Calculated properties

| formula | symmetry | case | theory | remark | result | observed |
|---|---|---|---|---|---|---|
| NdGdO2 | R-3m | - | rMS-RPBEl | - | net magnetization 2.63 μ_B/atom | - |
| FeInF6 | R-3m | - | r2SCAN meta-GGA | not the ground state | enthalpy of formation -2.33 eV per atom | - |
| H4NiO2I2 | Pmna | at 2.5 GPa | rev-vdW-DF2 | doubtful | index of refraction at 193 nm 2.295 | - |
| C10H2I2O2S2 | P21/c | at 4.5 GPa | r2SCAN+D3(BJ) | - | minimum optical phonon frequency ω_min at the Γ point (imaginary modes negative) 12.79 cm⁻¹ | - |
| PbCa2Cl6 | P-31m | under biaxial strain of +0.75% in the (0001) plane | HSE06+D3 | - | computed direct gap Eg,dir 5.075 eV; ΔE vs. the undeformed cell 0.423 meV per atom; average in-plane normal stress (+ tensile, − compressive) 0.378 GPa | - |
| SnLa4Se3 | I4/mmm | -1.5% [110] uniaxial strain | DFT (PBEsol) | - | volume 28.9 Å3/atom | - |
| Rb4ZrTiSb4 | I222 | - | mBEEF | - | computed VBM–CBM gap 0.52 eV | - |
| PtRh5 | P-62m | - | r2SCAN meta-GGA | - | bulk modulus 278 GPa | - |
| InAg4Au | Cmmm | - | HSEsol | - | computed VBM–CBM gap 0.00 eV | - |
| Sn4CuAu2 | C2/m | under an applied pressure of 1 GPa | r2SCAN meta-GGA | - | N(E) within ~0.2 eV of EF 0.320 states/eV per atom | - |
| AgRu7 | Fmm2 | - | DFT (PBEsol) | - | enthalpy of formation 0.28 eV per atom | - |
| TiCaS3 | Pm-3m | - | DFT-LDA | - | bulk modulus 87 GPa | - |
| Zn3CdO4 | P-4m2 | - | MACE-MPA-0 (machine-learned potential) | without LO-TO splitting | ω_max(Γ) 510 cm⁻¹ | - |
| GaInMo2O8 | Imm2 | under an applied pressure of 5 GPa | r2SCAN meta-GGA | - | net magnetization 0.17 μ_B/atom | - |
| TlGaF6 | R-3 | - | GLLB-SC | doubtful | directional harmonic mean hole mass ⟨1/mh*⟩⁻¹ 3.646 m0 | - |
| ZnSnGe2O6 | R3 | - | HSE06 hybrid DFT | - | computed direct gap Eg,dir 3.791 eV; median of the energy distribution of optical transitions 9.487 eV | - |
| cubic GaMn3 | Fm-3m | +3% biaxial (111) strain at constant perpendicular cell length | DFT (PBEsol) | - | mean nearest-neighbour (NN) spacing 2.468 Å; shortest Ga–neighbor distance in the first coordination shell 2.478 Å; first-shell Ga bond distance (max.) 2.535 Å | - |
| SnGe | P6_3mc | - | r2SCAN meta-GGA | - | N(E) within ~0.2 eV of EF 0.019 states/eV per atom; total-energy difference E − E_Amm2 -235.5 meV per atom | - |
| MnO | R-3m | -3.6% biaxial strain in the (0001) plane | r2SCAN meta-GGA | - | largest normal-mode wavenumber at the simulation cell's Brillouin-zone center 506.2 cm⁻¹; maximum local spin moment 4.426 μB; ΔE vs. the undeformed cell 27.24 meV per atom; average in-plane normal stress (+ tensile, − compressive) -11.63 GPa | unstrained MnO (NaCl type, rhombohedrally distorted, R-3m): ordered moment = 4.7 μB (for Mn) |
| Mg3BN3 | P4/mmm | under biaxial strain of -2% in the (001) plane | TASK | - | computed VBM–CBM gap 1.70 eV | - |
| FeTa6P2 | P-62m | shear strain of +3.38% between the [1-100] and [11-20] directions | PET-OMat-S (machine-learned potential) | - | ΔE vs. the undeformed cell 5.390 meV per atom; shear stress τ 3.294 GPa | - |
| SnHgS | Cmcm | under an applied pressure of 2 GPa | HSE06 hybrid DFT | - | computed VBM–CBM gap 0.00 eV | - |
| PbCd4S5 | I4/mmm | - | r2SCAN meta-GGA | - | enthalpy of formation -0.67 eV per atom | - |
| Hf3C2Sb | P6_3/mmc | under biaxial strain of +0.75% in the (0001) plane | SevenNet-l3i5 (machine-learned potential) | - | ΔE vs. the undeformed cell 1.558 meV per atom; average in-plane normal stress (+ tensile, − compressive) 2.061 GPa | - |
| Hf3Zr2TiPd6 | Cmm2 | - | PET-MAD-S 1.6 (machine-learned potential) | - | minimum optical phonon frequency ω_min at the Γ point (imaginary modes negative) 31.52 cm⁻¹ | - |
| C2H5Cl | P2_1/c | - | HSE06+D3(BJ) | - | volume 10.7 Å3/atom | volume = 11.05 Å³/atom (120 K, diffraction) |
| TlSe-type GaInSe2 | - | - | HSE06 hybrid DFT | - | volume 26.2 Å3/atom | - |
| CaBa2Sb2 | P-3m1 | - | WC | - | computed direct gap Eg,dir 0.528 eV | - |
| TbCs3F6 | Fm-3m | - | HSE06+SOC | - | net magnetization 0.59 μ_B/atom | - |
| trigonal BaSi2 | P-3m1 | +1.6% uniaxial strain along [11-20] | HSE06 hybrid DFT | - | computed VBM–CBM gap 0.00 eV | unstrained BaSi2 (phase not stated): band gap = 1.3 eV (approximate value) |
| C18H16N4O2 | P-1 | under an applied pressure of 6 GPa | r2SCAN+D3(BJ) | doubtful | electron band mass 3.58 m0 | - |
| ε1-Cu3Ge | Pmmn | +1% biaxial strain in the (001) plane | r2SCAN meta-GGA | - | computed VBM–CBM gap 0.00 eV | - |